{"formula": "tetragonal PtPdPb₄", "sg": "#123", "xc": "SOGGA", "density of states within about 0.2 eV of the Fermi level [states/eV per atom]": 0.502}
{"formula": "BaSr2Tl3S3Cl3", "sg": "Cm", "case": "+2% biaxial strain in the (001) plane", "xc": "PBEsol", "lowest optical phonon at the zone centre (negative if imaginary) [cm⁻¹]": 41.93, "mean electronic relative permittivity": 4.610, "long-wavelength refractive index (mean over directions)": 2.147}
{"formula": "tetragonal CuGaI₄", "sg": "#82", "case": "at a pressure of 2 GPa", "xc": "PBEsol", "remark": "without LO-TO splitting", "highest zone-center phonon [cm-1]": 217}
{"formula": "hexagonal SrCaNCl", "sg": "#186", "xc": "v2-sregTM", "electron effective mass [m_e]": 0.73}
{"formula": "orthorhombic ordered InP₀.₇₅Sb₀.₂₅", "sg": "#38", "case": "(100) plane strained biaxially by -0.75%", "xc": "GFN1-xTB (tight binding)", "energy relative to the unstrained cell [meV/atom]": 0.923, "mean in-plane stress, positive in tension [GPa]": -0.698}
{"formula": "HfPd6In", "sg": "P4/mmm", "xc": "PET-OMat-S (machine-learned potential)", "shear modulus (Hill average) [GPa]": 63.12, "Young's modulus (Hill average) [GPa]": 166.7, "elastic constant C11 [GPa]": 214.5, "elastic constant C12 [GPa]": 123.9, "elastic constant C13 [GPa]": 128.0, "elastic constant C33 [GPa]": 201.1}
{"formula": "tetragonal TiGa", "sg": "#123", "xc": "HSE06", "computed band gap [eV]": 0.00}
{"formula": "rhombohedral PbMnF₆", "sg": "#148", "case": "at the lattice parameters of PbReF₆", "xc": "r2SCAN", "remark": "doubtful: it relaxed to a cell whose proportions differ from the given one's by over 8%", "largest spin moment on one atom [μB]": 2.592}
{"formula": "rhombohedral KIrS₂", "sg": "#166", "xc": "r2SCAN+D3(BJ)-ATM", "static dielectric constant": 9.5}
{"formula": "Co2RuSn", "sg": "Fm-3m", "xc": "r2SCAN+rVV10", "magnetic moment [μB/atom]": 1.26}
{"formula": "cubic NbC", "xc": "rev-vdW-DF2", "volume [Å³/atom]": 11.3, "measured": "volume = 11.16 Å³/atom (diffraction)"}
{"formula": "Sr3BAsO3", "sg": "P63/mmc", "xc": "SevenNet-l3i5 (machine-learned potential)", "shear modulus (Hill average) [GPa]": 32.83, "Young's modulus (Hill average) [GPa]": 82.31, "elastic constant C11 [GPa]": 124.7, "elastic constant C12 [GPa]": 44.77, "elastic constant C13 [GPa]": 27.53, "elastic constant C33 [GPa]": 74.04}